DFT results

r2SCAN meta-GGA predicts that Mg2CdIn (I4/mmm) has a cell volume per atom of 22 Å³/atom.

r2SCAN meta-GGA predicts that ZnInO(BO3) (C2/m, no. 12) has a cell volume per atom of 11 Å³/atom.

r2SCAN meta-GGA predicts that PdPb (P63/mmc, no. 194) has a cell volume per atom of 22 Å³/atom.

r2SCAN meta-GGA gives ZnTiWO6 (R3, no. 146) a cell volume per atom of 11 Å³/atom.

rev-vdW-DF2 predicts that CaSb2Br2 (R-3m, no. 166) has a cell volume per atom of 34 Å³/atom.

r2SCAN+rVV10 predicts that CuCl (I4/m, no. 87) has a cell volume per atom of 22 Å³/atom. Experiment gives CuCl (P63mc) a volume of 21.25 Å³/atom (diffraction).

HSE06 hybrid DFT gives BaIn2As2 (P63/mmc, no. 194) a cell volume per atom of 30 Å³/atom.

r2SCAN meta-GGA predicts that NaLiO (P63/mmc, no. 194) has a cell volume per atom of 10 Å³/atom.